Calculated properties

Within PBEsol, SrYAl₄ in F4̄3m, #216 ((110) in-plane biaxial strain of +1%) (remark: without LO-TO splitting) is found to have a highest Γ-point phonon frequency of 346 cm⁻¹.
TaIr₅ in C2/m, #12 (cell parameters taken from TaPt₅) was studied in PBEsol (remark: without LO-TO splitting), where its highest Γ-point phonon frequency equals 156 cm⁻¹.
Within PBEsol, W₂SO₅ in P4mm, #99 ((110) in-plane biaxial strain of +1.5%) (remark: doubtful: it relaxed to a cell whose proportions differ from the given one's by over 8%; without LO-TO splitting) is found to have a highest Γ-point phonon frequency of 1024 cm⁻¹.
Within PBEsol, Cr3Si-type Ti₃Pt ((111) in-plane biaxial strain of +2%) (remark: without LO-TO splitting) is found to have a highest Γ-point phonon frequency of 307 cm⁻¹.
Within r²SCAN, Nb₃VP₄ in P3m1, #156 (cell parameters taken from Hf₃VP₄) (remark: without LO-TO splitting) is found to have a highest Γ-point phonon frequency of 348 cm⁻¹.
Within HSE06, NbAl₂Mn₃ in P4/mmm, #123 (remark: without LO-TO splitting) is found to have a highest Γ-point phonon frequency of 274 cm⁻¹.
Within PET-OMat-S (machine-learned potential), scandium sesquiselenide in Immm, #71 (uniaxial [010] strain of -0.5%) (remark: without LO-TO splitting) is found to have a highest Γ-point phonon frequency of 266 cm⁻¹.
ordered Mg₀.₂₅Hg₀.₁₂₅Zn₀.₆₂₅Te in P3m1, #156 was studied in PBEsol (remark: without LO-TO splitting), where its highest Γ-point phonon frequency equals 291 cm⁻¹.
B1 zinc monoxide (uniaxial [001] strain of -1%) was studied in r²SCAN (remark: without LO-TO splitting), where its highest Γ-point phonon frequency equals 275 cm⁻¹. Experimentally, unstrained ZnO (P63mc) has a highest zone-centre phonon of 551.7 cm⁻¹ (single crystal, 10 K, inelastic neutron scattering).
Within HSE06, InAl₅As₆ in C222, #21 (remark: without LO-TO splitting) is found to have a highest Γ-point phonon frequency of 387 cm⁻¹.
Within r²SCAN, Ta₃Mn₂Fe in P4/mmm, #123 (cell parameters taken from V₃Mn₂Fe) (remark: without LO-TO splitting) is found to have a highest Γ-point phonon frequency of 308 cm⁻¹.
LaInTe₂ in R3m, #160 was studied in LDA (remark: without LO-TO splitting), where its highest Γ-point phonon frequency equals 134 cm⁻¹.